Calculated properties

1. Fe2PdPt (P4/mmm, tetragonal), ferromagnetic configuration: DFT-PBEsol ΔEf -0.12 eV per atom
2. potassium niobate (Pm-3m, cubic): DFT-PBE ΔEf -2.61 eV per atom; vs experiment: KNbO3 (orthorhombic perovskite, Amm2): formation enthalpy = -1336 kJ/mol (powder, 298 K, oxide melt solution calorimetry with thermochemical cycle)